Simulation summary

Task: estimate the r2SCAN+rVV10 result for orthorhombic B2Ru ((001) in-plane biaxial strain of +1.6%).
Answer: DOS within ~0.2 eV of EF 0.193 states/eV per atom, elastic strain energy 8.662 meV per atom and average in-plane normal stress (+ tensile, − compressive) 9.632 GPa

Task: estimate the PET-OMAD-S (machine-learned potential) result for rhombohedral CSi7 [R3m, #160].
Answer: volume 17.4 Å3/atom

In the lab, AlN (P63mc) shows a Debye temperature of 966 K (single crystal, from elastic constants, average of measured single-crystal elastic constants).
Task: estimate the PW91 result for AlN.
Answer: Debye temperature from elastic wave velocities 924.6 K

Q: What does DFT-LDA give for rhombohedral AlGa2InO6 [R3, #146]?
A: The volume is 9.9 Å3/atom.

Task: estimate the DFT (PBEsol) result for Nb3CN [R3m] (on the lattice of Zr3CN).
Answer: average nearest-neighbour interatomic distance 2.242 Å and mean radius of the first coordination shell around the niobium site 2.280 Å

Q: What does DFT-LDA give for cubic AuI6InRb2 [Fm-3m, #225]?
A: The volume is 38.4 Å3/atom.

When Ag3IS (α, Im-3m) is measured, the optical gap is 1.47 eV (298 K, quenched, photoacoustic spectroscopy).
Task: estimate the r2SCAN+D4 result for gamma-Ag3IS.
Answer: calculated direct gap Eg,dir 1.434 eV

Q: What does optB88-vdW give for tetragonal FeLa2O6Ti [P4/mmm, #123] (remark: doubtful: it includes the strain energy of another functional's geometry)?
A: The formation enthalpy is -3.30 eV atom⁻¹.

Task: estimate the PET-OMat-S (machine-learned potential) result for trigonal ordered W0.5Mo0.5N [P-3m1, #164].
Answer: bulk modulus B 351 GPa

In the lab, unstrained AlLaO3 (perovskite) shows a band gap of 5.6 eV (d-state bandgap).
Task: estimate the DFT (PBE) result for cubic perovskite AlLaO3 ((111) in-plane biaxial strain of +1%).
Answer: calculated energy gap 3.28 eV

Q: What does DFT (PBE) give for orthorhombic IrSi2Tb [Immm, #71] (-3% uniaxial deformation along [100], cell otherwise fixed) (remark: doubtful: the cells may be in different spin or electronic states, so their differences needn't come from the stated change)?
A: The net magnetization is 1.49 μB per atom.

Task: estimate the PBE+D3(BJ) result for hexagonal Mo2NbReS8 [P-6m2, #187] ((0001) in-plane biaxial strain of -1.6%).
Answer: length of lattice vector a 3.151 Å, cell length c 23.86 Å, calculated density 5.886 g cm⁻³, average nearest-neighbour interatomic distance 2.406 Å, smallest first-neighbour distance of sulfur 2.390 Å and distance from sulfur to the furthest atom in its first coordination sphere 2.434 Å

Q: What does DFT-LDA give for Pb2ZrSnO6 [R3m] (+0.8% biaxial strain in the (0001) plane)?
A: The volume is 13.9 Å3/atom.

Q: What does DFT (PBEsol) give for orthorhombic O9Pb3Ti2Zr [Pmm2, #25] (+2% biaxial (001) strain at constant perpendicular cell length)?
A: The average nearest-neighbour interatomic distance is 2.026 Å, the smallest first-neighbour distance of titanium is 1.743 Å and the distance from titanium to the furthest atom in its first coordination sphere is 2.052 Å.

Q: What does HSE06 hybrid DFT give for 2H-YCuO2 [P63/mmc] (at 9 GPa)?
A: The calculated direct gap Eg,dir is 4.276 eV.

When unstrained PdSSe (PdS2 type) is measured, the band gap is 0.65 eV.
Task: estimate the vdW-DF-C09 result for monoclinic PdSSe [P21/c, #14] ((001) in-plane biaxial strain of +0.5%).
Answer: calculated energy gap 0.00 eV

Experimentally, Br2Mn (P-3m1) has a band gap of 5.1 eV (film, 2 layers, 1.7 K, scanning tunnelling spectroscopy).
Q: What does LDA+U give for monoclinic Br2Mn [C2/m, #12]?
A: The calculated energy gap is 3.15 eV.

As measured, BaCO3 (witherite, Pnma) has a formation enthalpy of -1216.3 kJ/mol (298 K).
Q: What does PBE+D3 give for rhombohedral BaCO3 [R3m, #160] (remark: doubtful: it includes the strain energy of another functional's geometry)?
A: The formation enthalpy is -2.31 eV atom⁻¹.

Task: estimate the DFT (PBE) result for orthorhombic CdMn3Zn2 [Cmmm, #65].
Answer: DOS within ~0.2 eV of EF 0.836 states/eV per atom, spin polarization near EF -53.04 % and largest single-site spin moment (m_max) 3.126 μ_B

Task: estimate the DFT (PBEsol) result for monoclinic AgIn [Pm, #6] ((001) in-plane biaxial strain of -0.8%) (remark: doubtful: the cells may differ in a second way, such as a distortion that only some of them made, so their differences needn't come from the stated change).
Answer: DOS within ~0.2 eV of EF 0.296 states/eV per atom, elastic strain energy 0.037 meV per atom and average in-plane normal stress (+ tensile, − compressive) 0.422 GPa

Task: estimate the DFT (PBE) result for Bi2MnAlO6 [Amm2].
Answer: net magnetization 0.40 μB per atom

Task: estimate the HSE06@PBE result for tetragonal ordered CdSe0.25Te0.75 [I-42m, #121].
Answer: calculated energy gap 1.27 eV

When InSb (F-43m) is measured, the shear modulus is 22.1 GPa (isotropic average of measured elastic constants). When InSb (zincblende, F-43m) is measured, the Young's modulus is 61.9 GPa (isotropic polycrystal average).
Task: estimate the DFT (PBEsol) result for wurtzite InSb [P63mc, #186] (remark: doubtful).
Answer: Hill-averaged shear modulus GH 18.81 GPa, VRH Young's modulus 49.21 GPa, elastic stiffness c11 69.18 GPa, elastic stiffness c12 34.97 GPa, elastic stiffness c13 22.81 GPa and elastic stiffness c33 84.75 GPa

Task: estimate the PET-MAD-S 1.6+D3(BJ) (machine-learned potential) result for Cd2SeTe [R3m] (+2% biaxial strain in the (0001) plane).
Answer: volume 32.1 Å3/atom